Simulation summary

Calculations on Al1 Ga1 In1 P3 (#8) with PBEsol yield a density of 3.859 g/cm³, a mean distance to the nearest neighbour of 2.385 Å, a lattice constant a of 13.11 Å, a lattice constant b of 3.948 Å, a lattice constant c of 5.599 Å and a β of the conventional cell of 115.3 °.

With r2SCAN+rVV10, we obtain for Bi2FeAlO6 (Pmm2) (-1% biaxial strain in the (001) plane) (remark: not the ground state; doubtful) a mean electron effective mass of 2.74 m_e.

Calculations on Ir1 Ni1 Si2 (#25) (+1% biaxial strain in the (001) plane) with PET-OMAD-S (machine-learned potential) yield a volume of 13 Å³/atom.

With PBE, we obtain for ordered Ga0.5Al0.5P (#160) (-1.5% uniaxial strain along [1-100]) a volume of 21 Å³/atom.

Calculations on C1 Ge1 Pb2 (#115) with PBEsol (remark: without LO-TO splitting) yield a highest zone-center phonon frequency of 431 cm-1.

Calculations on InBSb2 (P-4m2) (-2% biaxial strain in the (001) plane) with PBE yield a lowest optical phonon at the zone centre (negative if imaginary) of 41.32 cm⁻¹.

With PBEsol, we obtain for In1 Nb6 Pb1 (#200) (+3% biaxial strain in the (001) plane) a density of states within about 0.2 eV of the Fermi level of 1.339 states/eV per atom, an energy relative to the unstrained cell of 22.12 meV/atom and a mean in-plane stress, positive in tension of 7.028 GPa.

Calculations on WAsO5 (Pnma) with PBEsol yield a density of 5.266 g/cm³, a mean distance to the nearest neighbour of 1.754 Å, a lattice constant a of 11.40 Å, a lattice constant b of 5.566 Å, a lattice constant c of 6.735 Å and a mean distance from the As site to its 4 nearest neighbours of 1.711 Å.

Calculations on B2 Co1 Fe1 (#11) (+1.5% uniaxial strain along [001]) with revPBE yield a calculated band gap of 0.0 eV.

Calculations on Ge1 Hf3 O8 (#10) (at 3 GPa) with PET-MAD-S 1.6+D3(BJ) (machine-learned potential) yield a volume of 11 Å³/atom.

Calculations on Co1 Ni6 Pt1 Si4 (#6) (-0.8% uniaxial strain along [010]) with PBE yield a lattice constant a of 5.170 Å, a lattice constant b of 3.691 Å, a lattice constant c of 7.248 Å, a density of 8.627 g/cm³, a mean distance to the nearest neighbour of 2.321 Å and a shortest distance from Co to its first shell of neighbours of 2.324 Å.

With PBE+D3(BJ), we obtain for AuSbAsBr (R3m) a calculated smallest direct gap of 0.901 eV.

Calculations on R8 Si (+1% biaxial strain in the (0001) plane) with RPBE yield a volume of 19 Å³/atom. In the lab, unstrained Si (Fd-3m) shows a volume of 20.02 Å³/atom (298 K, diffraction).

Calculations on ordered GeS0.5Se0.5 (#129) with PET-MAD-S 1.6 (machine-learned potential) (remark: without LO-TO splitting) yield a highest zone-center phonon frequency of 281 cm-1.

With revPBE, we obtain for Ge1 Ni3 Pt1 Si1 (#156) a density of states within about 0.2 eV of the Fermi level of 0.550 states/eV per atom.

With PBEsol, we obtain for ordered Sn0.25Ge0.75Te (#160) a volume of 28 Å³/atom.

Calculations on Ga2 Ni3 O8 V1 (#166) with PBE+U yield a volume of 10 Å³/atom.

Calculations on zinc-blende HfC with PBEsol yield a calculated smallest direct gap of 0.208 eV.

Calculations on Ag2 Te1 (#64) with r2SCAN yield a volume of 24 Å³/atom. As measured, Ag2 Te1 (P21/c) has a volume of 22.56 Å³/atom (297 K, diffraction).

With r2SCAN+rVV10, we obtain for ordered PtGe0.5Si0.5 (#31) (remark: doubtful: it includes the strain energy of another functional's geometry) a formation energy of -0.6 eV/atom.

Calculations on MnHgPI (P3m1) with PBEsol (remark: doubtful) yield a density of states within about 0.2 eV of the Fermi level of 0.288 states/eV per atom and a spin polarisation near the Fermi level of 47.82 %.

Calculations on Cr6RuCoN2 (P4/mmm) with RPBE yield a net magnetic moment of 0.2 μB/atom.

With r2SCAN, we obtain for a sheet of Mo2Te3S (remark: doubtful) an ionization energy of 4.9 eV.

Calculations on Co1 Na1 O2 (#164) with PBE yield a formation energy of -1.2 eV/atom.

Calculations on As1 Au1 Li2 Te4 (#111) with PBE+D4 yield a density of states within about 0.2 eV of the Fermi level of 0.431 states/eV per atom.

With PBE, we obtain for C1 Cr1 N1 Nb1 (#156) a density of states within about 0.2 eV of the Fermi level of 0.485 states/eV per atom and a mean Fermi velocity of 2.675 10⁵ m/s.

With GW (G0W0@PBE), we obtain for Nb1 O4 Y1 (#115) a calculated band gap of 2.8 eV. When Nb1 O4 Y1 (C2/c) is measured, the band gap is 4.1 eV (powder, absorption edge and luminescence excitation).

With r2SCAN, we obtain for MgCdW2O8 (P2) (+2.4% uniaxial strain along [001]) a calculated smallest direct gap of 3.526 eV.

With PBEsol, we obtain for cubic perovskite CaHfO3 (#221) a density of 6.604 g/cm³, a mean distance to the nearest neighbour of 2.199 Å, a lattice constant a of 4.062 Å and a mean distance from the Hf site to its 6 nearest neighbours of 2.031 Å.

Calculations on Sr2HfTiO6 (I4/m) (+2% uniaxial strain along [110], other dimensions held) with PBE yield an energy relative to the unstrained cell of 4.138 meV/atom and a uniaxial stress, positive in tension of 5.286 GPa.

With LDA, we obtain for Au1 In1 Sn1 (#8) a volume of 23 Å³/atom.

Calculations on C3 Cr1 Ta2 (#71) (+2% biaxial strain in the (001) plane) with PBE yield a density of states within about 0.2 eV of the Fermi level of 0.272 states/eV per atom, a spin polarisation near the Fermi level of -0.65 % and a largest spin moment on one atom of 2.487 μB.